First-principles data

1. Cu₂HgSnSTe₃ (Cm): PBEsol average volume per atom 27 Å^3/atom
2. SrHOF (P6₃mc): r2SCAN average volume per atom 13 Å^3/atom
3. TaTiCo₆ (Pmm2), -2% isotropic strain within the (001) plane: PBEsol average volume per atom 11 Å^3/atom
4. PtCu3Al4 (P4/mmm): PBEsol average volume per atom 13 Å^3/atom
5. Ta5WMo4 (P4/mmm): HSE06 average volume per atom 17 Å^3/atom
6. SrCa₃Ru₂Ga₂ (Cm): PET-OMAD-S (machine-learned potential) average volume per atom 29 Å^3/atom
7. Cr3Ir (Pm-3n), at 10 GPa: PBEsol average volume per atom 12 Å^3/atom; vs lab value: Cr3Ir (Pm-3n) at ambient pressure: volume = 12.85 Å³/atom (diffraction)
8. Hf₄C₂TeSe (P6̄m2): N12 average volume per atom 16 Å^3/atom
9. Ca6Ga2O (Fm-3m): r2SCAN average volume per atom 26 Å^3/atom
10. CrMoO₆ (P4/mmm), at 2.5 gigapascals: MACE-MPA-0 (machine-learned potential) average volume per atom 13 Å^3/atom
11. CoPdNi₄ (Pm): r2SCAN average volume per atom 11 Å^3/atom
12. wurtzite-derived beryllium silicon nitride: PBEsol average volume per atom 8 Å^3/atom; vs lab value: volume = 8.36 Å³/atom (diffraction)